DFT (PBE) predicts that rutile GeO2 (P42/mnm) (remark: doubtful) has a direction-averaged optical dielectric constant of 4.574 and a n_avg (long-wavelength limit, mean over directions) of 2.139. Experiment gives GeO2 (P42/mnm) an electronic permittivity of 4.1 (in the basal plane) and a refractive index of 2.05 (tetragonal, rutile).
r2SCAN meta-GGA gives rutile-type O2Ru an electronic density of states near the Fermi level (within about 0.2 eV) of 0.479 states/eV per atom.